- BaHgZn2Ga (Imm2), at 2 GPa: r2SCAN+SOC density of states within about 0.2 eV of the Fermi energy 0.501 states/eV per atom
- orthorhombic TaRh (#51): GGA-PBEsol density of states within about 0.2 eV of the Fermi energy 0.945 states/eV per atom, Fermi velocity averaged over the Fermi surface 4.177 10⁵ m/s
- LaCN2Cl (P21/m): r²SCAN Cl–neighbour distance averaged over the 14 closest atoms 3.240 Å
- tetragonal Sr2Cu2ZnO2Se2 (#139): HSE formation energy from the elements -1.56 eV atom⁻¹
- monoclinic ZrNbSi2 (#11): HSE (remark: without LO-TO splitting) ω_max(Γ) 435 1/cm
- tetragonal NaTlS (#129), at the lattice parameters of AgTlS: HSE calculated bandgap energy 1.92 eV
- monoclinic Au3BiTe4 (#12): GGA-PBEsol lowest zone-center optical phonon frequency (negative if imaginary) -38.85 1/cm
- monoclinic InB3N4 (#8), biaxial ε_∥ = -0.5%, (001) plane: SevenNet-l3i5 (machine-learned potential) cell volume per atom 9.1 A^3/atom
- hexagonal Y2AgAuTe (#187), at 3 GPa: GGA-PBEsol dilatation ΔV/V -3.778 %
- ZrS3 (P21/m), +2% uniaxial strain along [100], other dimensions held: r2SCAN+D3(BJ) calculated bandgap energy 1.48 eV; vs lab value: unstrained ZrS3 (P21/m): band gap 1.91 eV
- cubic Ra2ZnSeO6 (#225): GGA-PBEsol (remark: without LO-TO splitting) ω_max(Γ) 566 1/cm
- tetragonal ordered Hf0.25Zr0.75O2 (#121): r²SCAN cell volume per atom 11.2 A^3/atom